compound; space group; observed; theory; result
dwornikite (NiSO4·H2O); -; -; BEEF-vdW; "rigidity modulus μ of the isotropic aggregate 31.7 GPa; polycrystalline Young's modulus E 80.6 GPa; effective isotropic Poisson ratio 0.271; elastic stiffness coefficient c11 135 GPa; elastic stiffness coefficient c12 58.0 GPa; elastic stiffness coefficient c13 32.3 GPa"
Rh2VSn; #139; volume 15.04 Å³/atom (diffraction); HSEsol; cell volume per atom 14.8 A^3/atom